First-principles data

Task: estimate the r2SCAN+U result for CrV(BO3)2 (R-3).
Answer: net moment 0.50 μB per atom

Task: estimate the r²SCAN result for the (01-14) face of Mo2Nb3B12 (R-3m, #166).
Answer: surface energy 2.46 J/m²

Q: What does GGA-PBEsol give for Zr2Be2Ba4NaB6O18Cl3 (P42nm, #102)?
A: The energy of formation is -2.76 eV per atom.

Task: estimate the r²SCAN result for MoN (P-6m2).
Answer: density 9.11 g/cm³, energy above competing phases 68 meV/atom, cohesive energy 5.69 eV/atom and states at Fermi level 0.43 per eV per atom
Measurements on MoN (phase not stated) find a density of 9180 kg/m³.

Q: What does r²SCAN give for GaBiO2 (I-4m2, #119)?
A: The energy of formation is -1.44 eV per atom.

Task: estimate the r²SCAN result for MgGe (P4/mmm).
Answer: shear modulus 16 GPa and Young's modulus 45 GPa

Task: estimate the AMSET, without screening, in r2SCAN with spin-orbit coupling result for Th3P4-type Th3Sb4 (temperature: 600, carriers: electrons, doping: 19).
Answer: mobility of electrons at 600 K by AMSET 130 cm²/(V s), Seebeck coefficient with 10¹⁹ electrons per cm³ at 600 K by AMSET -69 μV/K and peak power factor with electrons at 600 K by AMSET 29.7 μW/(cm K²)

Q: What does GGA-PBEsol give for half-Heusler MgCuSb (F-43m)?
A: The net moment is 0.00 μB per atom.

Task: estimate the r²SCAN result for ScZr2N3 (P-3m1).
Answer: bulk modulus 246 GPa

Q: What does r²SCAN give for the (22-1) surface of AlNbO3 (P-1)?
A: The surface energy is 1.20 J/m².

Q: What does r²SCAN give for Li4Si2H (C2/m, #12)?
A: The energy of formation is -0.31 eV per atom.

Task: estimate the r²SCAN result for Sr3PbO4 (Fmm2).
Answer: density 6.35 g/cm³, energy above competing phases 10 meV/atom and cohesive energy 4.97 eV/atom

Q: What does r²SCAN give for zirconium tungstate (ZrW2O8) (P-3m1, #164)?
A: The volume is 16.8 Å³ per atom.
Measurements on ZrW2O8 (P213) find a volume of 17.44 Å³/atom (diffraction).

Q: What does r²SCAN give for delta′-dititanium nitride (I41/amd, #141)?
A: The product of λ and the phonons' mean square energy in r2SCAN, with any correction for spin-orbit coupling is 457 meV² and the logarithmic mean energy of the phonons that couple in r2SCAN, with any correction for spin-orbit coupling is 26.5 meV.

Task: estimate the r²SCAN result for Ta4Ca3O12F2 (R-3m, #166).
Answer: shear modulus 97 GPa and Young's modulus 239 GPa

Q: What does vdW-DF3-opt2 give for Al2Ba3Si3 (Cmcm, #63)?
A: The energy of formation is -0.45 eV per atom.

Task: estimate the r2SCAN+rVV10 result for AlZnCuAgSe4 (I-4, #82).
Answer: contrast of the reflectance between polarisations at 1064 nm 9 points

Task: estimate the r²SCAN result for Tc5OsN3 (R3m, #160).
Answer: energy of formation -0.15 eV per atom

Q: What does HSE give for MgCrVP2O8F2 (P-1, #2) (remark: without scattering by spins)?
A: The lattice thermal conductivity along a at 300 K by the Boltzmann equation in HSE06 is 7.80 W/(m K), the lattice thermal conductivity along b at 300 K by the Boltzmann equation in HSE06 is 11.81 W/(m K), the lattice thermal conductivity along c at 300 K by the Boltzmann equation in HSE06 is 7.77 W/(m K), the mean lattice thermal conductivity with one isotope of each element at 300 K by the Boltzmann equation in HSE06 is 8.72 W/(m K) and the lattice thermal conductivity in its best direction at 300 K by the Boltzmann equation in HSE06 is 11.83 W/(m K).

Q: What does r²SCAN give for Cu2SiO3 (Cmc21, #36)?
A: The lattice thermal conductivity along a at 300 K by the Boltzmann equation in r2SCAN is 4.74 W/(m K), the lattice thermal conductivity along b at 300 K by the Boltzmann equation in r2SCAN is 2.83 W/(m K), the lattice thermal conductivity along c at 300 K by the Boltzmann equation in r2SCAN is 3.59 W/(m K), the free path beyond which half of the heat is carried at 300 K by the Boltzmann equation in r2SCAN is 5.8 nm, the mean lattice thermal conductivity with one isotope of each element at 300 K by the Boltzmann equation in r2SCAN is 3.74 W/(m K) and the share of the heat-carrying phonons' scattering that is by four-phonon collisions at 300 K by the Boltzmann equation in r2SCAN is 20.0 %.

Task: estimate the r²SCAN result for MoNbTaSi6 (P3112, #151).
Answer: energy of formation -0.45 eV per atom

Q: What does DD-RSH-CAM with spin-orbit coupling give for NH4In4IBr4 (Cm, #8)?
A: The calculated band gap is 2.26 eV.

Task: estimate the r2SCAN+U with the gap of HSE06, with independent particles result for ScCo6Cu7O14 (R-3, #148).
Answer: film's extinction coefficient k at 248 nm 1.79 and film's refractive index n at 248 nm 2.85

Q: What does r²SCAN give for Zr3B4S (P63/mmc)?
A: The energy of formation is -1.23 eV per atom.

Q: What does r²SCAN give for HgGe5Si2SbAs (P3m1, #156)?
A: The bulk modulus is 31 GPa.

Task: estimate the HSE06, on the structure from r2SCAN, of the electrons alone, at long wavelengths result for Ca2Zr3O8 (C2/m).
Answer: birefringence in HSE06 0.191 and refractive index in HSE06 1.876

Q: What does HSE give for zinc tantalate (ZnTa2O6) (P-3, #147)?
A: The electronic permittivity is 4.33, the lowest optical vibration at Γ is 48 cm⁻¹ and the highest vibration at Γ, with the longitudinal shift is 781 cm⁻¹.

Q: What does HSE give for Nb3Ti6CuO20 (C2, #5)?
A: The calculated band gap is 1.22 eV.

Q: What does r2SCAN, harmonic give for VCuNa2O4 (Pmn21, #31)?
A: The lowest optical phonon at Γ (negative if imaginary) by r2SCAN is 62 cm⁻¹, the highest phonon at Γ without the LO shift by r2SCAN is 823 cm⁻¹, the lowest phonon among the waves that double the cell (negative if imaginary) by r2SCAN is 21 cm⁻¹, the most imaginary phonon (negative, or 0 if there is none) by r2SCAN is 0 cm⁻¹, the top of the phonon spectrum by r2SCAN is 869 cm⁻¹ and the mean phonon frequency by r2SCAN is 326 cm⁻¹.

Task: estimate the GGA-PBEsol result for Sn4As3Se (I4/mmm, #139).
Answer: shear modulus 32 GPa and Young's modulus 83 GPa

Q: What does HSEsol give for oxygen difluoride (OF2) (Aea2, #41)?
A: The calculated least direct gap is 6.43 eV, the density is 1.46 g/cm³ and the energy above competing phases is 45 meV/atom.

Task: estimate the r²SCAN result for Sn2Be3P4Se (P1, #1).
Answer: shear modulus 53 GPa and Young's modulus 130 GPa